Calculated properties

formula & symmetry & observed & theory & formation enthalpy [eV/atom] \\
\hline
TiS2 & R-3m & TiS2 (P-3m1): formation enthalpy -407.1 kJ/mol, or -1.4064 eV/atom (298 K) & vdW-DF3-opt2 & -1.37 \\
Chevrel-phase AgMo6Se8 & - & - & r2SCAN+rVV10 & -0.55 \\
AgCaCdLa & No. 99 & - & r2SCAN meta-GGA & -0.32 \\
TlGaBi & P63/mmc & - & r2SCAN meta-GGA & 0.10 \\
Sr2Ca2SnSe5 & C2 & - & r2SCAN meta-GGA & -1.94 \\
Ga2InSnZn & No. 107 & - & r2SCAN meta-GGA & 0.10 \\
4Hc-Se2Ta & - & - & optB86b-vdW & -0.82 \\
Zn2GaSbN4 & Pna21 & - & r2SCAN meta-GGA & -0.17 \\
CLi2N2 & No. 166 & - & r2SCAN meta-GGA & -0.76 \\
alpha-BLi3N2 & - & formation enthalpy -534.5 kJ/mol (high-temperature oxide melt drop solution calorimetry) & r2SCAN+rVV10 & -0.98 \\
H3La & No. 225 & - & r2SCAN meta-GGA & -0.67 \\
LiCaP & Pnma & - & r2SCAN+rVV10 & -1.21 \\
AuBa2Li6 & No. 99 & - & r2SCAN+rVV10 & -0.14 \\
KH3Cl4 & R3m & - & r2SCAN+rVV10 & -1.03 \\
AgCa2I2P & No. 194 & - & r2SCAN+rVV10 & -1.34 \\
Al2BaMg3 & No. 191 & - & DFT (PBEsol) & -0.06 \\